1. CsPbI3 (R-3c): DFT-PBEsol computed bandgap 1.55 eV
2. SnClBr₃ (Cc, no. 9): r2SCAN+D3(BJ) lowest Γ-point phonon frequency excluding acoustic modes (imaginary reported as negative) 33.40 1/cm
3. Ca₂Rb₂PAs (P4mm, no. 99): DFT-PBEsol atomic volume 33.0 Å³ per atom
4. InSrBa₂ (P4mm, no. 99): DFT-HSE06 computed bandgap 0.00 eV
5. palmierite-type V₂Sr₃O₈, -2.4% equibiaxial strain in (0001): DD-RSH-CAM computed direct gap E_g,dir 7.420 eV [observed: unstrained V2Sr3O8 (R-3m): optical gap 3.75 eV (powder, diffuse reflectance edge)]
6. PtLaSi (I4₁md, no. 109), -1.5% equibiaxial strain in (001): DFT-r2SCAN ε_⊥ (normal to the (001) plane) 1.448 %
7. BaCdSn (P63/mmc): PET-OMAD-S (machine-learned potential) Hill shear modulus 21.87 GPa, polycrystalline Young's modulus (Hill) 53.15 GPa, elastic tensor component C11 85.26 GPa, elastic tensor component C12 18.47 GPa, elastic tensor component C13 22.73 GPa, elastic tensor component C33 26.56 GPa
8. SnCo₂Mn (Fm-3m, no. 225), under uniaxial strain of -3% in the [110] direction: DFT-r2SCAN lowest Γ-point phonon frequency excluding acoustic modes (imaginary reported as negative) 202.8 1/cm
9. LaNa₂KI₆ (R3, no. 146): HSE06+BSE (remark: doubtful) E_B of the lowest-lying direct exciton 1.374 eV, lowest bright exciton energy 3.274 eV, n(589 nm) with excitonic effects 2.014
10. Bi₂SrBa₂ (P-3m1, no. 164): DFT-r2SCAN atomic volume 45.1 Å³ per atom
11. SrTiV2O8 (P-3m1), on the lattice of SrHfV2O8: DFT-HSE06 computed direct gap E_g,dir 3.760 eV
12. Li2Hg2TeSe (C2/m): DFT-r2SCAN (remark: without LO-TO splitting) highest Γ-point phonon frequency 386 1/cm
13. Y2C3N6 (C2/m): HISS Debye temperature from elastic constants 536.7 K
14. 1T-NbSe₂, at p = 8 GPa: DFT (LDA) DOS near E_F (about ±0.2 eV) 0.479 states/eV per atom, avg. Fermi velocity v_F 5.927 10⁵ m/s
15. BiKO₂ (C2/c, no. 15), +2% equibiaxial strain in (010): DFT-r2SCAN (remark: without LO-TO splitting) highest Γ-point phonon frequency 533 1/cm
16. TiSe₃ (P2₁/m, no. 11), +1.2% shear deformation between [010] and [100]: DFT (LDA) computed bandgap 0.00 eV